Calculated properties

Task: estimate the r2SCAN+U result for Fe<sub>2</sub>AsO<sub>6</sub> (Pmn2<sub>1</sub>, no. 31).
Answer: density 4.99 g/cm³ and Fermi-level density of states 0.117 per eV per atom

Q: What does PBE against the same mixture give for CoTiB (P-62m, no. 189) (compare: mixture)?
A: The PBE energy relative to the mixture of competing phases is -50 meV per atom.

Task: estimate the r2SCAN result for In<sub>4</sub>Ir<sub>3</sub>La (P4/mmm, no. 123).
Answer: total magnetic moment per atom 0.0 μ_B/atom

Task: estimate the r2SCAN+rVV10 result for Pd<sub>2</sub>Na<sub>3</sub>RbC<sub>4</sub> (P3m1, no. 156).
Answer: modulus of rigidity (G) 14 GPa and E-modulus 37 GPa

Task: estimate the r2SCAN result for LiCrVF6 (P312).
Answer: computed bandgap 0.7 eV

Q: What does r2SCAN give for delafossite RhCuO<sub>2</sub>?
A: The density is 7.04 g/cm³, the ΔE vs. competing phases is -50 meV per atom and the energy of cohesion is 4.56 eV per atom.

Q: What does r2SCAN give for Y2S3 (Pnma)?
A: The total magnetic moment per atom is 0.0 μ_B/atom.

Task: estimate the r2SCAN result for Ni2Be2Cd (I4/mmm).
Answer: ΔH<sub>f</sub> 0.1 eV per atom

Q: What does r2SCAN give for CdSiP<sub>2</sub> (Pmc2<sub>1</sub>, no. 26)?
A: The total magnetic moment per atom is 0.0 μ_B/atom.

Task: estimate the r2SCAN result for Pt<sub>3</sub>B (P6<sub>3</sub>/mcm, no. 193).
Answer: modulus of rigidity (G) 34 GPa and E-modulus 96 GPa

Task: estimate the HSE06 result for IrBiSe (Pmn2<sub>1</sub>, no. 31).
Answer: computed direct band gap 1.13 eV

Task: estimate the HSE06 result for K2CuTaSe4 (P-42m, #111).
Answer: computed bandgap 3.0 eV

Task: estimate the HSE06 result for LiPO3 (P212121).
Answer: ΔH<sub>f</sub> -2.4 eV per atom
Experiment gives LiPO3 (monoclinic, P2/c) a formation enthalpy of -1254.8 kJ/mol (298 K).

Task: estimate the r2SCAN result for FeKS<sub>2</sub> (C2/c, no. 15).
Answer: highest magnetic moment on any atom 3.24 μ_B and spontaneous magnetization 0.00 T
Experiment gives it an ordered moment of 2.43 μB (powder, for Fe, neutron diffraction).

Task: estimate the HSE06 result for PdI2Br2 (P2/c, #13).
Answer: computed direct band gap 0.25 eV

Task: estimate the r2SCAN result for Os<sub>5</sub>Re<sub>2</sub>B<sub>4</sub> (R-3m, no. 166).
Answer: modulus of rigidity (G) 245 GPa and E-modulus 605 GPa

Q: What does r2SCAN give for Ta<sub>2</sub>Ti<sub>2</sub>La<sub>2</sub>N<sub>5</sub> (R-3m, no. 166)?
A: The volume is 13 Å³/atom.

Task: estimate the r2SCAN result for Pt<sub>4</sub>Hf<sub>3</sub> (R-3, no. 148).
Answer: ΔH<sub>f</sub> -1.2 eV per atom

Task: estimate the PBE result for Nb<sub>2</sub>SiTe<sub>4</sub> (P2<sub>1</sub>/c, no. 14).
Answer: density 5.93 g/cm³, ΔE vs. competing phases -32 meV per atom and energy of cohesion 4.53 eV per atom

Q: What does r2SCAN give for Al<sub>2</sub>Co<sub>2</sub>Ba<sub>2</sub>F<sub>3</sub> (P4/nmm, no. 129) (spin-unpolarized)?
A: The modulus of rigidity (G) is 37 GPa and the E-modulus is 94.9 GPa.

Q: What does r2SCAN+D4 give for LaTaON2 (Ima2)?
A: The density is 9.12 g/cm³ and the ΔE vs. competing phases is 14 meV per atom.

Task: estimate the HSE06 result for tetragonal Ru<sub>2</sub>Si<sub>3</sub>.
Answer: computed direct band gap 0.87 eV
Measurements on Ru2Si3 (P-4c2) find a band gap of 0.44 eV (tetragonal, high-temperature phase, above 1200 K, high-temperature resistivity).

Q: What does HSE06 give for AcLuCl<sub>6</sub> (C2, no. 5)?
A: The computed bandgap is 6.2 eV.

Q: What does r2SCAN+U give for V<sub>4</sub>NaO<sub>8</sub> (Cm, no. 8)?
A: The total magnetic moment per atom is 0.4 μ_B/atom.

Task: estimate the r2SCAN result for MnNaK<sub>2</sub>H<sub>5</sub> (I4/mcm, no. 140).
Answer: highest magnetic moment on any atom 3.36 μ_B, spontaneous magnetization 0.00 T and energy advantage of parallel spin alignment over the best alternative arrangement -31.3 meV per magnetic atom

Task: estimate the r2SCAN result for AgCsF<sub>3</sub> (Pm-3m, no. 221).
Answer: volume 17 Å³/atom
Experiment gives AgCsF3 (I4/mcm) a volume of 17.94 Å³/atom (diffraction).

Q: What does r2SCAN give for U<sub>3</sub>P<sub>3</sub>S (C2, no. 5)?
A: The total magnetic moment per atom is 1.0 μ_B/atom.

Q: What does PBE give for Sc<sub>2</sub>MgS<sub>4</sub> (Fd-3m, no. 227)?
A: The density is 2.63 g/cm³, the ΔE vs. competing phases is -10 meV per atom and the energy of cohesion is 4.94 eV per atom.

Q: What does r2SCAN+rVV10 give for SnRa<sub>2</sub>Na<sub>4</sub>As<sub>4</sub> (P6<sub>1</sub>, no. 169)?
A: The volume is 31 Å³/atom.

Task: estimate the PBEsol result for Ag2BeSiO4 (I-4, #82).
Answer: total magnetic moment per atom 0.0 μ_B/atom

Q: What does r2SCAN+U give for Li2Ni3O6 (C2/m)?
A: The computed bandgap is 0.8 eV.

Q: What does r2SCAN give for AlLi<sub>2</sub>KF<sub>6</sub> (R-3, no. 148)?
A: The density is 2.47 g/cm³, the ΔE vs. competing phases is 21 meV per atom and the energy of cohesion is 4.75 eV per atom.